Calculated properties

Y2Zr2O7 pyrochlore, (331) face
functional: r2SCAN+rVV10
surface energy: 1.38 J/m²

Ti2Zn2In [Cmmm]
functional: r2SCAN+rVV10
density: 6.95 g/cm³
energy above competing phases: 39 meV/atom
cohesive energy: 3.42 eV/atom
states at Fermi level: 0.55 per eV per atom

olivine-type CaYGaO4 [Pnma]
functional: r2SCAN
formation energy: -3.10 eV per atom

RbAu2Sb2 [C2/m], (10-1) face
functional: r2SCAN+rVV10
work function: 3.78 eV

alumotantite (AlTaO4)
functional: G0W0 from r2SCAN, before the exciton
theoretical band gap by G0W0, before the exciton: 5.50 eV

BaSiN2 [Cmce]
functional: r2SCAN+U ΔSCF, scaled to measurement
energy of Ce³⁺'s lowest 4f-5d absorption: 3.11 eV
energy of Ce³⁺'s 5d-4f emission: 2.38 eV

monoclinic CoV2O6
functional: r2SCAN (on a learned potential's structures, which DFT didn't relax again where its forces were small, with any size correction from that potential's own relaxations)
migration barrier for O by vacancies along the easiest path: 1.39 eV

Al2MoO6 [P42/mnm], (211) face
functional: r2SCAN+U
surface energy: 1.03 J/m²

Rb4HgSe3 [Cc]
functional: DD-r2SCANH with spin-orbit coupling
excess of the least direct gap over the band gap by DD-r2SCANH: 0.00 eV

ScTiSn [I4/mmm]
functional: r2SCAN
net magnetic moment: 0.58 μB per atom

SnNbO4 [Cm], H_{i}
functional: r2SCAN, against HSE06's band edges
defect's donor level, below the conduction-band bottom: 0.36 eV
defect's deepest level, from the nearer band edge: 0.36 eV
defect's acceptor level, above the valence-band top: 1.62 eV
formation energy of interstitial H⁺ at the valence-band top: -0.24 eV

CdAs2 [I4122]
functional: HSE06
theoretical least direct gap: 1.50 eV
theoretical band gap with spin-orbit coupling: 0.93 eV
expt.: band gap = 1.0 eV (approximate value, crystalline)

Li2PdSn [F-43m], (111) face
functional: r2SCAN
remark: on the first side of (111), with the saddle 0.43 eV below the gas
barrier to splitting gaseous H2S in r2SCAN: 0.00 eV

CsEuAsSe3 [P21/c]
functional: r2SCAN+rVV10
remark: the magnetic order is undecided
largest atomic moment: 6.82 μB
magnetisation: 0.44 T
lead of parallel spins over the best other order: 0.0 meV per magnetic atom

Sr2AgO2Cl [R-3m]
functional: PBEsol ΔSCF, scaled to measurement
estimated energy of Ce³⁺'s lowest 4f-5d absorption: 3.08 eV

RbGaSn3 [I4mm]
functional: r2SCAN+rVV10
density: 5.78 g/cm³
energy above competing phases: 70 meV/atom
cohesive energy: 3.02 eV/atom
states at Fermi level: 0.32 per eV per atom

LiCr2B6 [P6/mmm]
functional: r2SCAN
volume: 8.2 Å³ per atom

Nb5Te4 [I4/m], (120) face
functional: r2SCAN
remark: perhaps lowered by a distortion
surface energy: 0.40 J/m²

MgSb4O8 [P-1], (001) surface
functional: r2SCAN
remark: perhaps lowered by a distortion
surface energy: 0.12 J/m²

ZnBeSi2N4 [Pc]
functional: a fit to the RPA's screening (on r2SCAN's bands)
inverse range of the screening: 1.48 Å⁻¹

TiVC [I-42d]
functional: r2SCAN
density: 5.11 g/cm³
energy above competing phases: 69 meV/atom
cohesive energy: 6.28 eV/atom
states at Fermi level: 0.44 per eV per atom

ScHf6N8 [Fm-3m]
functional: r2SCAN
bulk modulus: 254 GPa

GdCuS2 [P21/c]
functional: r2SCAN+rVV10
volume: 18.7 Å³ per atom
expt.: volume = 18.79 Å³/atom (diffraction)

Rb2PbO2 [P-1], (01-1) surface
functional: r2SCAN+rVV10
surface energy: 0.22 J/m²

MnCoGe4 [I4/m], Sb as a dilute alloying solute
functional: r2SCAN
heat of solution of Sb: 0.56 eV
heat of solution of Sb at saturation: 0.67 eV
change of volume by one atom of Sb: 8.5 Å³

Fe2Ir [Cmcm]
functional: r2SCAN
volume: 13.0 Å³ per atom

LiTa2N3 [Immm]
functional: r2SCAN
bulk modulus: 272 GPa

Ta2Te [P4/nmm]
functional: r2SCAN
net magnetic moment: 0.00 μB per atom

NaMg4P3 [P4/mmm]
functional: HSE06
theoretical least direct gap: 1.80 eV

SrCu [P63/mmc]
functional: r2SCAN
volume: 31.2 Å³ per atom

Sc3SiS2 [Immm]
functional: r2SCAN
bulk modulus: 94 GPa

MgBe2Te3 [Cc], (101) surface
functional: r2SCAN+rVV10
semilocal electron affinity: 3.18 eV
semilocal ionisation energy: 5.56 eV